- SnGe (F-43m): PW91 V/N 30.5 Å3/atom
- Mg2CdZnO4 (P4/mmm), biaxially strained by -1% in the (110) plane: MACE-MPA-0 (machine-learned potential) V/N 10.9 Å3/atom
- Al2PAs (R3m): DFT (PBEsol) V/N 21.7 Å3/atom
- Na3BN2 (P21/c): DFT (PBEsol) V/N 13.7 Å3/atom; vs expt.: volume 13.87 Å³/atom (diffraction)